When wurtzite CuI (space group P63mc) is calculated with r2SCAN, the calculated Eg is 1.73 eV. In experiments on CuI (F-43m), the band gap is 3.0 eV.

When ordered W0.25Mo0.75SSe (space group P3m1) (sheared by +1.8% between the [11-20] and [1-100] axes) is calculated with PBE+D3(BJ) (remark: doubtful: the gap is so narrow that the bands may be inverted), the electron band mass is 0.63 m₀.

We ran LAK on InScMn2O6 (space group P-3m1) (under biaxial strain of -3.6% in the (0001) plane) and found that its largest local spin magnetic moment μ_spin is 3.716 Bohr magnetons.

When Sn2GeC (space group P-4m2) (+2% biaxial strain parallel to (001), zero out-of-plane strain) is calculated with PBEsol, the calculated Eg is 0.00 eV.

When NbP (niobium phosphide) (space group P-6m2) is calculated with PBEsol, the theoretical density is 6.606 g/cm³, the ⟨dNN⟩ is 2.523 Å, the unit-cell parameter a is 3.290 Å, the unit-cell parameter c is 3.321 Å and the minimum distance from Nb to any other atom is 2.523 Å. When NbP (tetragonal, I41md) is measured, the density is 6.5 g/cm³ (298 K).

When α-tin monoxide (under biaxial strain of -1.5% in the (001) plane) is calculated with PBE+D3(BJ), the cell volume per atom is 17.2 Å3/atom. In experiments on unstrained SnO (P4/nmm), the volume is 17.48 Å³/atom (diffraction).

When Sn3GeSi2N8 (space group Pm) (-1% biaxial strain in the (100) plane) is calculated with LDA (remark: doubtful), the harmonic average of the effective mass of holes over crystal directions is 1.481 m₀.

When V2OTeI2 (space group P4mm) (at 8 GPa) is calculated with r2SCAN+rVV10, the dilatation ΔV/V is -12.54 %.

When PdAu4 (space group C2/m) (under biaxial strain of -3% in the (010) plane) is calculated with EAM (force field), the cell volume per atom is 16.3 Å3/atom.

When TaReS4 (space group P-6m2) is calculated with rev-vdW-DF2, the density of states within about 0.2 eV of the Fermi energy is 0.731 states/eV per atom.

When Y2Pd2SiTe (space group R3m) is calculated with PBEsol, the cell volume per atom is 21.9 Å3/atom.

We ran PBE on CrNiSe2 (space group P-3m1) and found that its density of states within about 0.2 eV of the Fermi energy is 0.590 states/eV per atom, its spin polarization near EF is 52.84 % and its largest local spin magnetic moment μ_spin is 2.763 Bohr magnetons.

When a free-standing 2D crystal of HfSn2S5Se (in-plane strain: -1.5%, biaxial) is calculated with HSE06@PBE, the calculated Eg is 1.50 eV.

We ran HSE06@PBE on ordered Hf0.75Zr0.25O2 (space group P-4m2) (under biaxial strain of +1% in the (100) plane) and found that its calculated minimum vertical band gap is 6.405 eV.

When orthorhombic cobalt monophosphide is calculated with AM05, the density of states within about 0.2 eV of the Fermi energy is 0.511 states/eV per atom.

When a free-standing 2D crystal of VHfS2Se2 is calculated with PBE, the density of states within about 0.2 eV of the Fermi energy is 0.383 states/eV per atom, the spin polarization near EF is 77.97 % and the largest local spin magnetic moment μ_spin is 1.414 Bohr magnetons.

When In3Ga3P2As4 (space group Cm) is calculated with PET-OMat-S (machine-learned potential), the ΘD (elastic) is 282.4 K.

When WCoSi4 (space group P4/mmm) is calculated with SevenNet-l3i5 (machine-learned potential), the VRH shear modulus G is 42.07 GPa, the polycrystalline Young's modulus (Hill) is 117.5 GPa, the elastic tensor component C11 is 186.0 GPa, the elastic tensor component C12 is 173.3 GPa, the elastic tensor component C13 is 187.2 GPa and the elastic tensor component C33 is 323.1 GPa.

When Au2Pt (space group P6_3/mmc) is calculated with r2SCAN (remark: doubtful: it includes the strain energy of another functional's geometry), the formation energy from the elements is 0.14 eV per atom.

We ran r2SCAN on Fe2SbTe (space group P-6m2) (uniaxial strain ∥ [0001]: -1.6%) and found that its net magnetization is 0.84 Bohr magnetons per atom.

When LiCrAsI (space group P3m1) is calculated with MACE-MPA-0 (machine-learned potential) (remark: without LO-TO splitting), the highest Γ-point phonon frequency is 272 cm-1.

When zinc-blende GaSb (space group F-43m) is calculated with PBE+D3, the VRH shear modulus G is 30.26 GPa, the polycrystalline Young's modulus (Hill) is 75.00 GPa, the elastic tensor component C11 is 75.70 GPa, the elastic tensor component C12 is 34.10 GPa, the elastic tensor component C44 is 38.90 GPa and the Poisson's ratio from the Hill-averaged bulk and shear moduli is 0.239. Experimentally, it has a shear modulus of 34.2 GPa (isotropic average of measured elastic constants), a Young's modulus of 88 GPa (zincblende, isotropic polycrystal average), a C11 of 88.3 GPa (300 K), a C12 of 40.3 GPa (at 298 K, from ultrasonic wave velocities), a C44 of 43.22 GPa (cubic) and a Poisson's ratio of 0.31 (zincblende).

When VNbAs2Cl2 (space group P2/m) (under biaxial strain of +2% in the (010) plane) is calculated with PBEsol, the net magnetization is 0.00 Bohr magnetons per atom.

We ran PET-OMat-S (machine-learned potential) on Pt5RuGe2Si (space group Pm) (under biaxial strain of +2% in the (100) plane) and found that its E(ε) − E(0) is 5.485 meV/atom and its mean biaxial stress (tension positive) is 2.574 GPa.